compound & symmetry & system & functional & result & observed \\
\hline
Si6C4SnGe & P1 & - & LDA & formation enthalpy 0.26 eV per atom & - \\
KSn2AsBr2 & P-6m2 & (11-20) slab, 4.2 Å thick film & PBEsol & surface energy γ 0.21 J/m^2 & - \\
SrCaPd$_{2}$In & Cc & - & r2SCAN & average distance d$_{avg}$ from Sr to the 15 nearest atoms 3.489 Å; average distance d$_{avg}$ from Ca to the 15 nearest atoms 3.485 Å & - \\
MoAlB MAB phase & Cmcm & N substituting for B, 1 in 10 & PBEsol & energy of substitution 2.96 eV & - \\
rutile germanium(IV) oxide & - & - & PBEsol & cell volume per atom 9.4 A^3/atom & volume 9.22 Å³/atom (diffraction) \\
LiYAgP$_{2}$ & P2/m & neutral Y antisite on the Li site, 30-atom simulation cell & PBEsol & average outward displacement of the defect's nearest neighbors 0.142 Å; maximum host-atom displacement 0.231 Å & - \\
Ge$_{3}$Sb$_{2}$Se$_{6}$ & Cm & Cd-for-Sb substitution (site 1 of 2), substituted fraction x = 1/6 & rVV10 & electronic density of states near the Fermi level (within about 0.4 eV) 0.136 states/eV per atom & - \\
ordered Mg$_{0.5}$Zn$_{0.5}$O (100) surface & Pmn2$_{1}$ & film thickness 6.6 Å & PBE & surface energy γ 1.10 J/m^2 & - \\
magnesium tin nitride (MgSnN$_{2}$) & R3m & - & LDA & cell volume per atom 13.7 A^3/atom & - \\
Ni3S2 & R32 & (10-11) surface, 8.1 Å film & r2SCAN & electronic density of states near the Fermi level (within about 0.2 eV) 0.567 states/eV per atom & - \\
Ga$_{2}$AlPAs$_{2}$ & P3m1 & - & PBE & lattice parameter a 4.006 Å; unit-cell edge length c 9.793 Å & - \\
Sc2InN3 & C2/m & - & CHGNet 0.3.0+D3(BJ) (machine-learned potential) & cell volume per atom 11.6 A^3/atom & - \\